{"formula": "CoCu2", "sg": "I4/mmm", "xc": "DFT (PBEsol)", "lattice constant a [Å]": 2.452, "lattice constant c [Å]": 11.02, "density [g/cm³]": 9.329, "mean distance to the nearest neighbour [Å]": 2.452, "shortest distance between two atoms [Å]": 2.452}
{"formula": "GeSb2STe3", "sg": "R3m", "xc": "r2SCAN+rVV10", "lattice constant a [Å]": 4.152, "lattice constant c [Å]": 41.00}
{"formula": "Lu1 O1 Rb1 S1", "sg": "R3m", "case": "neutral Lu vacancy, 28 atoms/cell", "xc": "DFT (PBE)", "net spin moment of the cell [μB]": 1, "largest spin moment on one atom [μB]": 0.253}
{"formula": "wurtzite MgS", "case": "(10-10) face, t_film = 13.9 Å", "xc": "DFT-LDA", "ionization potential [eV]": 6.55}
{"formula": "Al1 In1 O3", "sg": "R3m", "xc": "DFT (PBE)", "lattice constant a [Å]": 3.276, "lattice constant c [Å]": 18.15}
{"formula": "Au", "case": "(001) face, t_film = 6.1 Å", "xc": "DFT (PBE)", "remark": "doubtful: it includes the strain energy of another functional's geometry", "surface energy [J/m²]": 0.91, "measured": "Au (Fm-3m): mean surface energy 1.41 J/m² (at melting point, in vacuum, zero creep)"}
{"formula": "Cu1 W1", "sg": "P4/nmm", "case": "(100) face, t_film = 9.5 Å", "xc": "PET-OMat-S (machine-learned potential)", "surface energy [J/m²]": 2.38}
{"formula": "Co1 Ge1 Pt1 Si1", "sg": "Pmc21", "xc": "DFT (PBE)", "remark": "doubtful: it includes the strain energy of another functional's geometry", "energy of formation [eV per atom]": -0.47}
{"formula": "Cd1 K2 O3 Zn1", "sg": "P21", "xc": "HSE06 hybrid DFT", "calculated band gap [eV]": 2.48}
{"formula": "Hf1 Se4 Zr1", "sg": "P-3m1", "case": "biaxially strained by +1.5% in the (0001) plane", "xc": "DFT (PBE)", "calculated widest gap near the Fermi level [eV]": 0.294, "calculated gap between filled and empty levels [eV]": 0.294}
{"formula": "Be3 Na2 S4", "sg": "P-6m2", "case": "neutral Na vacancy (12-fold site), 27-atom host supercell, chemical potentials taken from the elemental phases", "xc": "DFT (PBEsol)", "defect formation energy [eV]": 2.67}
{"formula": "LiBC", "sg": "P63/mmc", "case": "(11-20) surface, 5.5 Å film", "xc": "r2SCAN meta-GGA", "electron affinity [eV]": 3.27}
{"formula": "O4 Ti1 Zr1", "sg": "C2/m", "case": "(110) face, t_film = 11.0 Å", "xc": "r2SCAN meta-GGA", "ionization potential [eV]": 7.33}
{"formula": "Mo2 N1", "sg": "R-3m", "case": "(10-11) face, t_film = 12.3 Å", "xc": "WC", "remark": "doubtful: it includes the strain energy of another functional's geometry", "surface energy [J/m²]": 2.72}
{"formula": "Cd1 Fe1 O2", "sg": "R-3m", "case": "neutral Cd vacancy, 28-atom host supercell, chemical potentials taken from the elemental phases", "xc": "DFT (PBEsol)", "remark": "doubtful: it includes the strain energy of another functional's geometry", "defect formation energy [eV]": -0.33}
{"formula": "In2 S1 Se1", "sg": "P-3m1", "case": "sheet, 2-layer", "xc": "DFT-LDA", "cleavage energy [J/m²]": 0.19}
{"formula": "ScInN2", "sg": "R-3m", "xc": "DFT (PBE)", "remark": "doubtful", "mean electron mass [electron masses]": 0.70}
{"formula": "KO3Cl phase II", "sg": "R3m", "case": "neutral O vacancy, 45 atoms/cell", "xc": "vdW-DF", "calculated widest gap near the Fermi level [eV]": 3.463, "calculated gap between filled and empty levels [eV]": 3.463, "measured": "undoped KO3Cl (P21/m): band gap 8.0 eV (reflection and photoemission yield spectra)"}
{"formula": "C1 Hf2 N2 Zr1", "sg": "I4/mmm", "case": "(001) face, t_film = 13.9 Å", "xc": "PBE+rVV10L", "density of states within about 0.2 eV of the Fermi level [states/eV per atom]": 0.261}
{"formula": "N2 Nb1 Ta1", "sg": "Imm2", "case": "(100) face, t_film = 4.4 Å", "xc": "DFT (PBEsol)", "density of states within about 0.2 eV of the Fermi level [states/eV per atom]": 0.813}
{"formula": "Ag1 F4 La1", "sg": "R-3m", "case": "(11-20) face, t_film = 8.3 Å", "xc": "PBEsol+D3(BJ)", "calculated smallest direct gap [eV]": 2.652}
{"formula": "Mo1 S4 V1", "sg": "P-6m2", "case": "neutral S vacancy (next to 3 Mo), 24 atoms/cell", "xc": "PBE+D3(BJ)", "mean outward shift of the defect site's first shell of neighbours [Å]": -0.021, "largest shift of a host atom [Å]": 0.038}
{"formula": "C1 W1", "sg": "Cmcm", "xc": "PET-OMAD-S (machine-learned potential)", "energy of formation [eV per atom]": 0.34, "measured": "C1 W1 (P-6m2): formation enthalpy -37.7 kJ/mol (298 K)"}
{"formula": "O6 Ru1 Sr2 Ti1", "sg": "I4/m", "xc": "LAK", "density of states within about 0.4 eV of the Fermi level [states/eV per atom]": 0.199, "spin polarisation near the Fermi level [%]": -99.15, "largest spin moment on one atom [μB]": 1.417}